Crystal, Space group, Method, Remark, Formation energy per atom [eV atom⁻¹], experiment
Hf2Ru6C, Fm-3m, SCAN, doubtful: it includes the strain energy of another functional's geometry, -0.41, -
MgAgTe2, Amm2, PBEsol, -, -0.37, -
IrGe, R-3m, HSE06, doubtful: it includes the strain energy of another functional's geometry, -0.16, IrGe (Pnma): formation enthalpy = -66.21 kJ/mol (direct synthesis calorimetry)
HfSnSe2Te2, Pm, r2SCAN, doubtful: it includes the strain energy of another functional's geometry, -0.74, -
Mg2C3, Pnnm, PBEsol, -, 0.18, formation enthalpy = 79.5 kJ/mol (quoted from the NIST-JANAF tables)
AgScO2, P63/mmc, AM05, doubtful: it includes the strain energy of another functional's geometry, -2.33, -
Mg3TiRh4, R-3m, HSE06, doubtful: it includes the strain energy of another functional's geometry, -0.84, -
InGaPBi, P3m1, PBEsol, -, -0.05, -
Hf2TiSe6, C2/m, optB88-vdW, doubtful: it includes the strain energy of another functional's geometry, -1.30, -
InAlPSb, Pm, TM, -, -0.12, -
Y4S4TeSe, C2/m, LDA, doubtful: it includes the strain energy of another functional's geometry, -2.02, -
Cd2Zn3Se3Te2, R3m, vdW-DF-cx, -, -0.43, -
chalcopyrite MgSiN2, I-42d, LDA, -, -1.49, -
Sc6P3TeSe2, C2/m, vdW-DF3-opt1, -, -1.64, -
Lu4Se3O4, Amm2, HSE06, -, -2.92, -
CaIr2O6, P-31m, rSCAN, doubtful: it includes the strain energy of another functional's geometry, -1.40, -
FeNiCu2, I-4m2, PBEsol, -, 0.08, -
Cd7Se5Te2, R3m, PBEsol, -, -0.50, -
GdInO3, R-3c, HSE06, -, -2.46, -
Li2ScGaS4, I-4, PBEsol, -, -1.31, -
Sn3C5, P-43m, PBEsol, -, 1.14, -
SrCaHf2O6, Imm2, PBEsol, doubtful: two programs disagree under PBEsol, -3.41, -
NaLi2F3, Immm, AM05, -, -2.99, -
ZrGa2Al3, P-4m2, SevenNet-0 (machine-learned potential), -, -0.29, -